Formula; Symmetry; Case; experimental value; Method; Remark; Result
barium manganese arsenide; #139; -; Debye temperature 246 K (tetragonal ThCr2Si2-type, calorimetric, low-temperature heat capacity); BLYP; -; "longitudinal elastic wave velocity 3.65 km s⁻¹; S-wave velocity VS 2.04 km s⁻¹; T_Debye 231 K"
CrB-type PrNi; -; -; volume 22.06 Å³/atom (diffraction); GGA-PBE; -; average volume per atom 22.5 Å3/atom
hexagonal Ce₃Al; -; -; a = 7, c = 5.42 Å (polycrystal, X-ray diffraction); DFT-LDA; -; "a 6.495 Å; c lattice constant 5.177 Å"
ScCu₂; #139; -; -; vdW-DF2; -; formation energy from the elements -0.34 eV atom⁻¹
cadmium arsenide; #142; -; a = 12.67, c = 25.48 Å (α, body-centered tetragonal, single crystal, X-ray Weissenberg photographs); SCAN; -; "a 12.671 Å; c lattice constant 25.563 Å"
barium manganese fluoride; #36; -; -; RPBE; -; "elastic constant C33 65.9 GPa; elastic constant C44 10.9 GPa; elastic constant C66 16.8 GPa"
chromite (FeCr₂O₄); -; -; FeCr2O4 (Fddd): band gap 2.5 eV (single crystal, 10 K, optical conductivity onset from reflectivity); HSE06+D3; D3 may have made this false; calculated direct band gap 3.02 eV
double hexagonal close-packed lanthanum; -; -; bulk modulus 27.9 GPa (α, 298 K); SCAN; -; compression modulus 23 GPa
scheelite-type barium molybdate; #88; -; -; HSE; -; highest Γ-point phonon frequency including LO-TO splitting 937 cm-1
chalcopyrite zinc tin arsenide; -; -; band gap 0.73 eV (chalcopyrite, at Γ); HSEsol; -; calculated direct band gap 0.73 eV
rock-salt thulium monotelluride; #225; 4f states included as valence states; -; r2SCANh; -; spin moment per Tm atom 1.12 Bohr magnetons
Ba2GaSe4; P21/c; -; -; HSE06+D3; -; formation energy from the elements -1.69 eV atom⁻¹
NaSmP₂S₆; #14; -; -; BLYP; -; "a 12.436 Å; b-axis lattice constant 7.504 Å; c lattice constant 11.415 Å; angle between the a and c axes 110.18 °"
β-gallium(II) sulfide; #194; -; a = 3.585 Å (GaS type); SCAN; -; "a 3.591 Å; c lattice constant 15.999 Å"
erbium phosphate; #141; -; highest zone-centre phonon 1058 cm⁻¹ (295 K, micro-Raman); GGA-PBE; without LO-TO splitting; highest Γ-point phonon frequency 1017 cm-1
monoclinic thallium gallium diselenide; -; -; volume 28.00 Å³/atom (diffraction); HSE06+D3; "D3 may have made this false; it relaxed far from the starting structure"; average volume per atom 28.1 Å3/atom
B1 potassium bromide; -; using r2SCAN+D4 cell and atomic positions; refractive index 1.52 (at 10000 nm); r²SCAN; of the electrons alone, at long wavelengths; "RI 1.57; Δn 0.000"
Al2SiO4(OH)2; Pnma; -; -; B3LYP; -; "a 9.002 Å; b-axis lattice constant 8.613 Å; c lattice constant 4.703 Å"
monoclinic gallium telluride; #12; -; Debye temperature 158 K (monoclinic); HSEsol; -; T_Debye 166 K
KYbSiS₄; #4; -; a = 6.316, b = 6.557, c = 8.571 Å (single crystal, 298 K, single-crystal X-ray diffraction, on the paper's own axes); r2SCAN+D4; -; "a 6.365 Å; b-axis lattice constant 6.579 Å; c lattice constant 8.464 Å; angle between the a and c axes 107.63 °"
C14 TiCr2; P63/mmc; -; bulk modulus 159 GPa (C14); GGA-PBE; -; compression modulus 198 GPa
CsCl-type ammonium chloride; #215; -; -; r2SCAN+D4; -; "elastic constant C33 48.8 GPa; elastic constant C44 14.6 GPa; elastic constant C66 14.6 GPa"
α-BaZn2As2; Pnma; -; -; HSE06+D3; -; calculated direct band gap 0.71 eV
eitelite Na₂Mg(CO₃)₂; -; -; -; PBE+D3; -; "elastic constant C33 99.7 GPa; elastic constant C44 22.7 GPa; elastic constant C66 64.4 GPa"
wolframite-type magnesium molybdate; -; -; MgMoO4 (C2/m): refractive index 1.83 (powder, at 589 nm, middle principal value, grain immersion in white light); PBE0; of the electrons alone, at long wavelengths; "RI 2.04; Δn 0.218"
spinel-type potassium tetracyanocadmate; -; -; -; DFT-LDA; -; "shear modulus (isotropic average) 2.74 GPa; E_iso 7.86 GPa; Poisson's ratio (polycrystalline average) 0.438; elastic constant C11 26.7 GPa; elastic constant C12 18.1 GPa; elastic constant C13 18.1 GPa"
beta-strontium cyanamide; -; structure relaxed at the r²SCAN level; -; HSE06 with spin-orbit coupling; -; calculated E_gap 4.37 eV
pyrite-type ruthenium(IV) oxide; -; -; -; BEEF-vdW; -; spin moment per Ru atom 0.00 Bohr magnetons
β-gallium(III) selenide; #9; -; Ga2Se3 (phase not stated): formation enthalpy -406 kJ/mol (298 K, emf cell); optB86b-vdW; -; formation energy from the elements -0.56 eV atom⁻¹
Sm₄GaSbS₉; #41; -; band gap 2.23 eV (orthorhombic); PBE0; 4f levels left out; calculated direct band gap 3.81 eV
monoclinic TaNi₃; -; -; -; GGA-PBE; -; net spin moment 0.00 μB per atom
rock-salt RbF; Fm-3m; -; static permittivity 6.48 (NaCl type); HSE06+D3; -; low-frequency dielectric constant 5.9